First-principles data

ZrSeTe, atomically thin sheet by GGA-PBEsol -> average nearest-neighbor distance ⟨dNN⟩ 2.735 Å, vertical distance between the top and bottom atoms 3.390 Å, lattice parameter a 3.797 Å, mean distance d_avg of the 6 nearest atoms from the Zr site 2.776 Å
W3MoS5Se3 (P3m1) by r²SCAN (remark: doubtful: it includes the strain energy of another functional's geometry) -> E_f -0.81 eV/atom
Mg4SSe2Te (P3m1) by GGA-PBEsol -> hole effective mass mh* harmonically averaged over directions 0.503 m_e
CuNiAlF6 (P321) by PBE+U -> magnetic moment 0.22 Bohr magnetons per atom
ZnBiF6 (R-3), +1.2% uniaxial strain along [0001] by GGA-PBEsol -> electronic density of states near the Fermi level (within about 0.2 eV) 0.246 states/eV per atom, energy difference ΔE with respect to the unstrained lattice 0.484 meV atom⁻¹, stress along the uniaxial loading direction (positive for tension) 0.397 GPa
Ga3Al2As4P (R3m) by GFN1-xTB (tight binding) -> modulus of rigidity (Hill average) 30.32 GPa, Young's modulus E in the Hill approximation 77.97 GPa, elastic modulus C11 105.8 GPa, elastic modulus C12 40.84 GPa, elastic modulus C13 35.06 GPa, elastic modulus C33 112.5 GPa
HScO2 (Pa-3) by GGA-PBEsol -> K0 181 GPa [expt.: HScO2 (Pnma): bulk modulus 101 GPa (powder, in situ X-ray diffraction to 4.12 GPa)]
Al2AsSb (Pmn2_1) by GGA-PBEsol (remark: doubtful) -> average nearest-neighbor distance ⟨dNN⟩ 2.510 Å, unit-cell parameter b 8.400 Å